First-principles data

formula & symmetry & method & result & lab value \\
\hline
benitoite-type BaTiSi$_3$O$_9$ & - & revPBE+D3 & cell parameter a 6.671 Å; c lattice constant 9.847 Å & a = 6.61, c = 9.72 Å (benitoite) \\
3R-silver gallate & - & revTPSS & cell parameter a 2.993 Å; c lattice constant 18.700 Å & a = 2.991, c = 18.555 Å (3-layer polytype, powder XRD) \\
Cs$_2$ZnGe$_3$S$_8$ & P2$_1$/c, No. 14 & DFT-PBE & cell parameter a 7.380 Å; b 17.218 Å; c lattice constant 15.842 Å; β angle 120.55 degrees & - \\
La3Te4 & I-43d & r²SCAN+rVV10 & cell parameter a 9.658 Å & a = 9.628 Å (diffraction) \\
L12 ScRh$_3$ & - & DFT-PBE & cell parameter a 3.926 Å & a = 3.9 Å (diffraction) \\
Na$_2$MnGe$_2$Se$_6$ & I4/mcm, No. 140 & optB86b-vdW & cell parameter a 7.739 Å; c lattice constant 18.925 Å & a = 7.772, c = 19.077 Å (153 K, diffraction) \\
CdSiP2 & I-42d & DFT-HSE06 & cell parameter a 5.688 Å; c lattice constant 10.486 Å & a = 5.68, c = 10.431 Å (chalcopyrite) \\
corundum-type divanadium trioxide & R-3c, No. 167 & revTPSS & cell parameter a 4.906 Å; c lattice constant 14.118 Å & a = 4.955 Å (corundum) \\
rock-salt EuSe & Fm-3m & DFT-r2SCAN & cell parameter a 6.109 Å & a = 6.197 Å (NaCl type) \\
MgBr2 & P-3m1 & r²SCANh & cell parameter a 3.853 Å; c lattice constant 6.520 Å & a = 3.822, c = 6.269 Å (hexagonal) \\
AuBe5-type ZrNi$_5$ & - & OFR2 & cell parameter a 6.616 Å & a = 6.708 Å (powder, X-ray diffraction) \\
HfAu & P4/nmm, No. 129 & vdW-DF-cx & cell parameter a 3.465 Å; c lattice constant 6.283 Å & a = 3.46 Å (TiCu type (B11)) \\
antifluorite diberyllium carbide & - & PBE0 & cell parameter a 4.306 Å & a = 4.33 Å (CaF2 type) \\
pyrite-type RhSe2 & Pa-3 & RPBE & cell parameter a 6.130 Å & a = 5.964 Å (C2) \\
rock-salt europium sulphide & - & RPBE & cell parameter a 5.949 Å & a = 5.968 Å (fcc, 298 K) \\
linnaeite (cobalt(II,III) sulfide) & - & DFT-r2SCAN & cell parameter a 9.446 Å & a = 9.4 Å (spinel) \\
TaCl3 & C2/m & r²SCAN-L & cell parameter a 6.200 Å; b 9.868 Å; c lattice constant 6.572 Å; β angle 105.97 degrees & - \\
layered LiVO$_2$ & R-3m, No. 166 & vdW-DF3-opt2 & cell parameter a 2.831 Å; c lattice constant 14.748 Å & a = 2.83, c = 14.87 Å (298 K) \\
Ga4SnSe7 & Pc & PBE0 & cell parameter a 7.659 Å; b 6.769 Å; c lattice constant 13.198 Å; β angle 106.16 degrees & a = 7.577, b = 6.666, c = 13.023 Å (293 K, X-ray diffraction, on the paper's own axes) \\
Heusler Pd$_2$HfGa & - & rev-vdW-DF2 & cell parameter a 6.386 Å & - \\
α-niobium hemicarbide & Pnma, No. 62 & HSEsol & cell parameter a 10.850 Å; b 3.056 Å; c lattice constant 4.932 Å & - \\
spinel cadmium thiochromite & - & MS2 & cell parameter a 10.273 Å & a = 10.21 Å (spinel) \\
Ni$_2$VGa & Fm-3m, No. 225 & optB86b-vdW & cell parameter a 5.762 Å & a = 5.806 Å (diffraction) \\
Y$_3$Sc$_2$Al$_3$O$_{12}$ garnet & - & BEEF-vdW & cell parameter a 12.457 Å & a = 12.271 Å (garnet) \\
Zr$_2$Ga & I4/mcm, No. 140 & r²SCANh & cell parameter a 6.702 Å; c lattice constant 5.434 Å & a = 6.708, c = 5.437 Å (diffraction) \\
HoAu3 & Pmmn & MS2 & cell parameter a 4.952 Å; b 5.986 Å; c lattice constant 5.079 Å & a = 4.966, b = 6.06, c = 5.086 Å (diffraction, on the paper's own axes) \\
Sr$_2$ZnSn$_2$OS$_6$ & P-42$_1$m, No. 113 & RPBE & cell parameter a 9.922 Å; c lattice constant 6.534 Å & a = 9.664, c = 6.33 Å (tetragonal) \\
Tl2S & R3 & DFT-PBEsol & cell parameter a 12.138 Å; c lattice constant 17.950 Å & a = 12.2, c = 18.17 Å (distorted anti-CdI2 type) \\
trigonal CsTa3O6(SeO3)2 & P-3m1 & rev-vdW-DF2 & cell parameter a 5.579 Å; c lattice constant 10.492 Å & a = 5.515, c = 10.571 Å (293 K, diffraction) \\
KBaB5O9 & P21/c & DFT-HSE06 & cell parameter a 6.690 Å; b 14.581 Å; c lattice constant 8.584 Å; β angle 104.56 degrees & - \\
Pb$_4$Ga$_4$GeS$_{12}$ & P-42$_1$c, No. 114 & DFT-HSE06 & cell parameter a 12.848 Å; c lattice constant 6.264 Å & a = 12.673, c = 6.128 Å (tetragonal) \\
Li$_2$Pd$_3$B & P4$_3$32, No. 212 & r²SCANh & cell parameter a 6.759 Å & a = 6.7 Å (polycrystal, electron diffraction) \\